Computed values

With PET-OMat-S (machine-learned potential), we obtain for Au6ZnGa intermetallic in #47 (remark: doubtful: it relaxed to a cell whose proportions differ from the given one's by over 8%) an average volume per atom of 17 A^3/atom.

Calculations on Pd4Ni intermetallic in #166 (antiferromagnetic order between adjacent (11-20) planes) with BEEF-vdW yield an average volume per atom of 15 A^3/atom.

With r²SCAN, we obtain for Ti3ZrO (titanium zirconium oxide) in #221 an average volume per atom of 15 A^3/atom.

With HSE06, we obtain for CuCoSnSe4 (copper cobalt tin selenide) in #74 (biaxially strained by +1% in the (001) plane) an average volume per atom of 21 A^3/atom.

With GGA-PBEsol, we obtain for Y2Pt4CdGa intermetallic in #164 an average volume per atom of 19 A^3/atom.

Calculations on SiGe3 in P3m1 with r²SCAN yield an average volume per atom of 22 A^3/atom.

With HSE06, we obtain for Sr2ZrIrO6 (strontium zirconium iridium oxide) in #12 an average volume per atom of 13 A^3/atom.

With SCAN, we obtain for WMn2Ge in P4/mmm an average volume per atom of 12 A^3/atom.

With r2SCAN+D3(BJ), we obtain for C17H15NO4 in #1 (biaxially strained by +2% in the (001) plane) an average volume per atom of 9 A^3/atom. As measured, unstrained C17H15NO4 (P1) has a volume of 10.02 Å³/atom (293 K, diffraction).

Calculations on AuFeIBr3 in #1 with rev-vdW-DF2 yield an average volume per atom of 31 A^3/atom.

With PET-MAD-S 1.6 (machine-learned potential), we obtain for SrCaIrRh3 intermetallic in #160 an average volume per atom of 18 A^3/atom.

Calculations on CdCuZn2O4 (cadmium copper zinc oxide) in #10 (under 4 GPa) with GGA-PBEsol yield an average volume per atom of 10 A^3/atom.

With GGA-PBEsol, we obtain for Sc8Au6CdIn in C2/m an average volume per atom of 19 A^3/atom.

Calculations on PbZn2Se2Te in #156 with SevenNet-l3i5 (machine-learned potential) yield an average volume per atom of 30 A^3/atom.

Calculations on Ti6MnCo intermetallic in #65 with r²SCAN yield an average volume per atom of 15 A^3/atom.

With PET-MAD-S 1.6 (machine-learned potential), we obtain for Ta3Pb intermetallic in #121 an average volume per atom of 20 A^3/atom.

Calculations on Na2HgSiSe3Te in #8 with GGA-PBEsol yield an average volume per atom of 27 A^3/atom.

With MACE-MPA-0 (machine-learned potential), we obtain for Ta4MoRuC2N4 in #8 (biaxially strained by +0.5% in the (001) plane) (remark: doubtful: it relaxed to a cell whose proportions differ from the given one's by over 8%) an average volume per atom of 11 A^3/atom.

With MACE-MPA-0+D3(BJ) (machine-learned potential), we obtain for germanium(IV) oxide in #194 an average volume per atom of 21 A^3/atom. In the lab, GeO2 (P42/mnm) shows a volume of 9.26 Å³/atom (diffraction).

Calculations on CFN in I4mm with PET-MAD-S 1.6+D3(BJ) (machine-learned potential) yield an average volume per atom of 16 A^3/atom.

Calculations on silicon(IV) oxide in #9 with Tersoff (force field) yield an average volume per atom of 16 A^3/atom. In the lab, SiO2 (Cc) shows a volume of 14.74 Å³/atom (diffraction).

Calculations on WIrCoCu in F-43m (at 2 GPa) with HSE06 yield an average volume per atom of 13 A^3/atom.

Calculations on CoPtO3 in Cmmm with r²SCAN yield an average volume per atom of 11 A^3/atom.

Calculations on C6H16Al2Cl4N2 in #2 (uniaxial strain ∥ [010]: +0.5%) with HSE06+D3 yield an average volume per atom of 11 A^3/atom.